DFT results

Q: What does HSE give for hexagonal Pd2Ge (P-62m)?
A: The net spin moment is 0.00 μ_B/atom.

Task: estimate the HSE result for Fe2P (P-62m) (remark: in its own antiferromagnetic order).
Answer: net spin moment 0.00 μ_B/atom
When Fe2P (P-62m) is measured, the saturation moment per atom is 0.98 μB (single crystal, 4.2 K, magnetization along the principal axes).

Task: estimate the BLYP result for half-Heusler MnIrSn (remark: in its own antiferromagnetic order).
Answer: net spin moment 0.00 μ_B/atom

Q: What does r2SCAN+D4 give for Sr2YbNbO6 (P21/c) (remark: in its own antiferromagnetic order)?
A: The net spin moment is 0.00 μ_B/atom.